First-principles data

- RuGe [Pm-3m], (110) surface, 17.0 Å slab: r2SCAN+rVV10 work function Φ 4.91 eV
- tantalum [Im-3m], (110) surface, 13.9 Å slab: WC work function Φ 4.83 eV; vs experimental value: work function = 4.8 eV (bcc, (110) face)
- cubic InSc3, (111) surface, 7.7 Å slab: PBEsol work function Φ 3.81 eV
- iridium ditelluride [P-3m1], 2D sheet, 1-layer-thick film: PBE+D3(BJ) work function Φ 4.86 eV; vs experimental value: IrTe2 (P-3m1): work function = 5.3 eV (single crystal, (001) face, 298 K, photoemission secondary-electron edge)